Simulation summary

Formula; Space group; Case; Theory; Remark; Result; experiment
ordered Ga0.2Al0.8As; I-4m2; -; HSE06; -; calculated band gap 2.1 eV; -
Sb2S3; R-3c; on the lattice of Sb2Se3; HSE06; -; calculated band gap 1.6 eV; unstrained Sb2S3 (orthorhombic, Pnma): band gap 1.7 eV (300 K)
Ag1 Co4 Ti5; P4/mmm; -; SevenNet-l3i5 (machine-learned potential); -; lowest optical phonon at the zone centre (negative if imaginary) 40.21 cm⁻¹; -
B2 V3; P4/mbm; -0.8% biaxial strain in the (001) plane; LDA; -; density of states within about 0.2 eV of the Fermi level 0.354 states/eV per atom; -
α-niobium dioxide; I41/a; -; r²SCAN; -; lowest optical phonon at the zone centre (negative if imaginary) 72.13 cm⁻¹; -
Bi1 Cs1 Sr1; P4/nmm; at 2 GPa; LDA; -; calculated smallest direct gap 1.036 eV; -
ordered Cd0.25Hg0.75S0.5Te0.25Se0.25; Imm2; Imm2 order with 50% unlike pairs; PBEsol; -; formation energy -0.2 eV per atom; -
Ge4S3Te; Amm2; -; SCAN; doubtful: the gap is so narrow that the bands may be inverted; hole mass (harmonic mean over directions) 0.240 m_e; -
Mn3 Sn1; P63/mmc; -; WC; -; magnetic moment 1.3 μB per atom; -
Ni7 Pt1; P4/mmm; on the lattice of Fe7Pt; PBEsol; -; "density of states within about 0.2 eV of the Fermi level 1.806 states/eV per atom; spin polarisation near the Fermi level -63.94 %; largest spin moment on one atom 0.658 μB"; -
C8 Hf1 Si3 W4; P3m1; -; MS-B86bl; -; density of states within about 0.4 eV of the Fermi level 0.420 states/eV per atom; -
mercury telluride (HgTe); P63/mmc; at 1 GPa; HSE06; doubtful: it relaxed to a cell whose proportions differ from the given one's by over 8%; volume 35 Å³ per atom; HgTe (F-43m) at ambient pressure: volume 33.50 Å³/atom (diffraction)
Au1 Bi3 Na2 S8 Zr1; C2/m; -; PBEsol; doubtful: the gap is so narrow that the bands may be crossed or inverted; calculated band gap 0.0 eV; -
As2 Ba2 Mn1 O2 Zn2; I4/mmm; no spin; r²SCAN; -; calculated band gap 0.0 eV; -
Be1 Mg1 Se4 Zn2; I-42m; -; HSE06; -; "calculated smallest direct gap 3.154 eV; hole mass (harmonic mean over directions) 0.364 m_e"; -
Al5Ag; Pmma; -; PET-OMat-S (machine-learned potential); -; "shear modulus (Hill average) 22.11 GPa; Young's modulus (Hill average) 60.40 GPa; Poisson's ratio (Hill average) 0.366; longitudinal speed of sound in a polycrystal 5.144 km/s; transverse speed of sound in a polycrystal 2.366 km/s; elastic Debye temperature 308.6 K"; -
LiAg2SbSe4; P-42m; -; r²SCAN; -; calculated band gap 1.1 eV; -
Br7 S1 Ta3; Cm; -; OFR2; -; "reflectance at 589 nm 25.70 %; refractive index at 589 nm 3.007; extinction coefficient at 589 nm 0.364; refractive index at 193 nm 2.623; extinction coefficient at 193 nm 1.397"; -
Cu1 P4 Pd3 Sr2; P-4m2; on the lattice of Sr2CuNi3P4; HSE06; -; density of states within about 0.2 eV of the Fermi level 0.259 states/eV per atom; -
Hf1 Ni2 Pd1 Si4; Pm; -; PBEsol; -; "reflectance at 589 nm 53.72 %; refractive index at 589 nm 3.223; extinction coefficient at 589 nm 3.166; refractive index at 193 nm 1.780; extinction coefficient at 193 nm 2.428"; -
Er2SbSe; R-3m; -; PET-OMat-S (machine-learned potential); without LO-TO splitting; highest zone-center phonon 160 cm⁻¹; -
In3Ga2Sb4As; I-4m2; -; PBEsol; -; calculated band gap 0.0 eV; -
Mg2MnBr6; R-3; -; r2SCAN+rVV10; -; largest spin moment on one atom 4.508 μB; -
RuRhCo6; Pmm2; -; PET-OMat-S (machine-learned potential); -; volume 12 Å³ per atom; -
CoPd; P4/nmm; -; HSE06; doubtful: it includes the strain energy of another functional's geometry; formation energy -0.1 eV per atom; -
B2 Fe3 Tl2; Cmmm; -; SCAN+rVV10; doubtful: it includes the strain energy of another functional's geometry; formation energy 0.3 eV per atom; -
Al1 As1 Ba6 Sb1; P-6; -; r²SCAN; -; formation energy -0.8 eV per atom; -
C3 Mo1 N1 Ti3; R3m; -; BLYP; doubtful: it includes the strain energy of another functional's geometry; formation energy -1.0 eV per atom; -
Mg2 Pd3 Pt1; Cmmm; +0.75% biaxial strain in the (001) plane; PET-OMat-S (machine-learned potential); -; "energy relative to the unstrained cell 0.523 meV/atom; mean in-plane stress, positive in tension 0.632 GPa"; -
Co1 Fe1 Si1; Pnma; -; PBEsol; doubtful: the run may have ended in a false, metastable or unconverged electronic or spin state; "density of states within about 0.4 eV of the Fermi level 1.130 states/eV per atom; spin polarisation near the Fermi level -28.68 %; largest spin moment on one atom 1.464 μB"; -
Ag4 Co1 Cu5; P3m1; -; r²SCAN; -; "density of states within about 0.2 eV of the Fermi level 0.375 states/eV per atom; spin polarisation near the Fermi level -24.09 %; largest spin moment on one atom 2.022 μB"; -
Cd2 Lu1 O6 Sb1; C2/m; -; MACE-MPA-0 (machine-learned potential); -; bulk modulus 147 GPa; -